crystal  symmetry  experimental value  method  remark  formation energy [eV per atom]
Ti3GeC2  #194  -  PBE+D3  -  -0.91
KLuW2O8  #15  -  HSE06, corrected for spin-orbit coupling  -  -2.55
NaYbP2S6  P-1  -  r2SCAN+D4  -  -0.99
Rb2Zn3(SeO3)4  #14  -  vdW-DF-cx  -  -1.26
rock-salt CrN  Fm-3m  formation enthalpy -123.5 kJ/mol (fcc, 298 K)  BEEF-vdW, with its ensemble's spread  -  -0.46
eitelite Na2Mg(CO3)2  -  -  r2SCANh  -  -2.05
hexagonal Sc3In  -  -  r2SCAN0  -  -0.41
PbB4O7  #31  formation enthalpy -683 kcal/mol (polycrystal, 298 K, solution calorimetry)  LAK  -  -2.39
orthorhombic LaFeO3  Pnma  formation enthalpy -1374 kJ/mol (298 K)  revPBE  -  -2.26
spinel Co3S4  -  formation enthalpy -360 kJ/mol (298 K, thermochemical tables)  revPBE  -  -0.35
HgF  I4/mmm  formation enthalpy -485.3 kJ/mol for Hg2F2 (298.15 K)  PBE+D3  -  -1.20
Sc5Sn3  P63/mcm  -  BLYP  -  -0.58
wurtzite ZnS  #186  ZnS (β, F-43m): formation enthalpy -203 kJ/mol  SCAN  -  -0.95
Na2CdGe2Se6  #9  -  revTPSS  -  -0.64
Cs2PdSe8  #142  -  r2SCAN+rVV10  -  -0.58
monoclinic CuF2  #14  formation enthalpy -126.9 kcal/mol, or -1.834 eV/atom (298 K)  vdW-DF-cx  -  -1.52
Pt2Si  #139  formation enthalpy -213 kJ/mol, or -0.737 eV/atom (298 K)  PET-MAD (a learned potential that was trained on r2SCAN), at its own relaxed structure and not DFT's  -  -0.76
L12 TaRh3  -  -  HSE06+D3  -  -0.83
SiI4  Pa-3  formation enthalpy -189.5 kJ/mol (298 K)  vdW-DF-cx  -  -0.32
RbSb  #19  formation enthalpy -100 kJ/mol (298.15 K, National Bureau of Standards selected value)  r2SCAN+D3  -  -0.57
Zr5Pb3  P63/mcm  formation enthalpy -404.8 kJ/mol (high-temperature direct synthesis calorimetry)  r²SCAN  -  -0.38
EuCd2P2  #164  -  PBE+D3  -  -0.65
brannerite-type MgV2O6  -  formation enthalpy -526.19 kcal/mol, or -2.5353 eV/atom (298 K)  PBE+U  it relaxed far from the starting structure  -2.55
InPS4  #82  -  GGA-PBEsol  -  -0.38